With SevenNet-l3i5 (machine-learned potential), we obtain for triclinic copper cadmium germanium selenide [P1] a cell volume per atom of 23.9 Å³ per atom. With r²SCAN, we obtain for tetragonal Si<sub>2</sub>WZr<sub>2</sub> [P4/mbm] (+1.6% (001) biaxial strain) a cell volume per atom of 17.3 Å³ per atom. Calculations on Rb4K8SbAsBi2 [Imm2] with MACE-MPA-0 (machine-learned potential) yield a cell volume per atom of 46.0 Å³ per atom. With GGA-PBEsol, we obtain for pyrite-type zinc peroxide a cell volume per atom of 9.7 Å³ per atom. With r²SCAN, we obtain for Ir4CuAuZn6 [C2/m] (C2/m order) a cell volume per atom of 13.7 Å³ per atom. With r²SCAN, we obtain for rhombohedral CuO<sub>3</sub>Y [R-3c] (-0.8% (0001) biaxial strain) a cell volume per atom of 10.5 Å³ per atom. Calculations on tetragonal CuN<sub>2</sub>Pd [I-42d] with PET-OMat-S (machine-learned potential) yield a cell volume per atom of 12.0 Å³ per atom. Calculations on tetragonal Fe<sub>2</sub>InSi [P4/mmm] (non-spin-polarized) with r²SCAN yield a cell volume per atom of 12.6 Å³ per atom. Experimentally, MgTe (P63mc) has a volume of 32.42 Å³/atom (diffraction). Calculations on trigonal magnesium telluride [P-3m1] with LDA yield a cell volume per atom of 30.8 Å³ per atom. With GGA-PBEsol, we obtain for trigonal AuBr<sub>6</sub>Cu [P-3] a cell volume per atom of 26.1 Å³ per atom. Calculations on cubic MgN<sub>4</sub>Sn<sub>3</sub> [Pm-3m] with r²SCAN yield a cell volume per atom of 12.7 Å³ per atom. Measurements on C16H30Si2 (P-1) at ambient pressure find a volume of 9.78 Å³/atom (178 K, diffraction). With rVV10, we obtain for triclinic C<sub>16</sub>H<sub>30</sub>Si<sub>2</sub> [P-1] (at a pressure of 0.5 GPa) a cell volume per atom of 8.6 Å³ per atom. With r²SCAN, we obtain for ScGaAl2N4 [Cm] a cell volume per atom of 11.6 Å³ per atom. With r²SCAN, we obtain for rhombohedral CdMg<sub>2</sub>S<sub>2</sub>Se [R3m] a cell volume per atom of 24.6 Å³ per atom. With r²SCAN, we obtain for monoclinic Co<sub>2</sub>W [C2/m] (at a pressure of 6 GPa) a cell volume per atom of 11.6 Å³ per atom. Calculations on rhombohedral LaOSi [R-3m] with MACE-MPA-0 (machine-learned potential) yield a cell volume per atom of 19.9 Å³ per atom.